PBEsol predicts that a two-dimensional (2D) nanosheet of SnHfS2Se2 (in the HfTiS2Se2 lattice) has a density of states within about 0.2 eV of the Fermi level of 0.182 states/eV per atom.

PBEsol gives tetragonal In8O8STe3 (P4/mmm) a density of 7.186 g/cm³, a mean distance to the nearest neighbour of 2.387 Å, a lattice constant a of 3.818 Å, a lattice constant c of 23.17 Å and a mean distance from the In site to its 4 nearest neighbours of 2.176 Å.

HSE06 gives trigonal Al4TeSe2S (P3m1) a calculated band gap of 1.4 eV.

PBEsol predicts that tetragonal InLiO2 (I41/amd) ((001) plane strained biaxially by +3.6%) has a calculated smallest direct gap of 2.325 eV.

In experiments on unstrained Li (phase not stated), the band gap is 0 eV (a metal, no gap). PBEsol gives cubic Li (Fm-3m) ((111) plane strained biaxially by +3%) a calculated band gap of 0.0 eV.

Measurements on PtSi (Pnma) find a volume of 14.79 Å³/atom (diffraction). LDA gives cubic PtSi (Fm-3m) a volume of 15 Å³ per atom.

When unstrained NbAs (I41md) is measured, the band gap is 0 eV (a metal, no gap). PBEsol gives NbAs (I41md) (-1.5% biaxial strain in the (100) plane) a calculated band gap of 0.0 eV.

MACE-MPA-0 (machine-learned potential) gives SnSi3C4 (P-43m) (-3.6% uniaxial strain along [111]) a volume of 11 Å³ per atom.

PBE predicts that tetragonal AuPd (P4/nmm) has a volume of 17 Å³ per atom.

MACE-MPA-0 (machine-learned potential) predicts that rhombohedral AlBi3O6 (R3) (remark: without LO-TO splitting) has a highest zone-center phonon of 586 cm⁻¹.

HSEsol predicts that trigonal NbHf4CrN6 (P-3m1) (uniaxially strained by +1.2% along [0001]) has a magnetic moment of 0.2 μB per atom.

GFN1-xTB (tight binding) predicts that hexagonal ordered WS0.5Se1.5 (P-6m2) (P-6m2-ordered, unlike-pair fraction 15%) has an energy relative to the P-3m1 order with 20% unlike pairs of -8.788 meV/atom.